DFT results

crystal	symmetry	case	functional	remark	result	experiment
orthorhombic ordered Hg₀.₂Cd₀.₈Se₀.₈Te₀.₂	No. 44	fixed HgZn₄Se₄Te cell	PET-OMAD-S (machine-learned potential)	-	lowest optical phonon at the zone centre (negative if imaginary) -43.32 cm⁻¹	-
K2MnCl4Br2	I4/mmm	-	DD-r²SCANH	-	calculated band gap 2.1 eV	-
Mo2Fe	P-3m1	at 2.5 GPa	DFT (LDA)	-	calculated band gap 0.0 eV	-
tetragonal CaBeZn₂O₄	No. 121	-	MS0	doubtful	hole mass (harmonic mean over directions) 1.509 m_e	-
hexagonal ordered Sn₀.₂₅Si₀.₇₅	No. 187	-	r²SCAN+SOC	-	volume 23 Å³ per atom	-
tetragonal CuGeP₂	No. 122	+2% (001) biaxial strain, out-of-plane dimension fixed	DFT-PBEsol	without LO-TO splitting	top optical phonon 337 cm⁻¹	-
L11 CuNi	No. 166	-	DFT-HSE06	doubtful	volume 12 Å³ per atom	-
monoclinic LaPbO₂Cl	No. 11	-	DFT-HSE06	-	energy of formation -2.4 eV per atom	-
hexagonal WSi₂	No. 180	uniaxial strain ε = +0.5% along [11̄00]	DFT-r2SCAN	-	lattice constant a 4.597 Å; lattice constant c 6.598 Å; density 9.930 g/cm³; mean distance to the nearest neighbour 2.561 Å; shortest distance from Si to its first shell of neighbours 2.554 Å; longest distance from Si to its first shell of neighbours 2.683 Å	unstrained WSi2 (CrSi2 type (C40), P6222): density = 10.12 g/cm³ (X-ray density); unstrained WSi2 (hexagonal C40, P6222): a = 4.61, c = 6.415 Å
ErFe2Si2	I4/mmm	+2% biaxial strain in the (001) plane, other dimensions held	PBEsol+SOC	-	largest spin moment on one atom 2.426 μB; largest orbital moment on one atom, in size 3.414 μB	-
Na2ThAs2	P-3m1	-	DFT-HSE06	-	calculated smallest direct gap 2.090 eV	-
CaC2-type BaO₂	-	+1.5% [001] uniaxial strain, lateral dimensions fixed	DFT-r2SCAN	-	lowest optical phonon at the zone centre (negative if imaginary) 156.0 cm⁻¹; mean electronic relative permittivity 3.326; long-wavelength refractive index (mean over directions) 1.824; birefringence (extraordinary less ordinary index) 0.047	unstrained BaO2 (I4/mmm): refractive index = 1.775 (at 589 nm, middle principal value)
orthorhombic Ta₃Rh₅	No. 65	-	TM	-	density of states within about 0.4 eV of the Fermi level 0.765 states/eV per atom	-
triclinic SiO₂	No. 1	-	DFT-r2SCAN	-	calculated smallest direct gap 6.528 eV	SiO2 (P42/mnm): optical gap = 8.75 eV (single crystal, 290 K, optical absorption threshold)
orthorhombic ordered Sn₀.₅Ge₂.₅C	No. 35	under 8 GPa pressure	GFN1-xTB (tight binding)	doubtful: it relaxed to a cell whose proportions differ from the given one's by over 8%	density of states within about 0.2 eV of the Fermi level 0.199 states/eV per atom	-
monoclinic Ca₂Ta₂O₇	No. 12	-	r²SCAN+D3(BJ)	-	mean electronic relative permittivity 3.217; long-wavelength refractive index (mean over directions) 1.794	-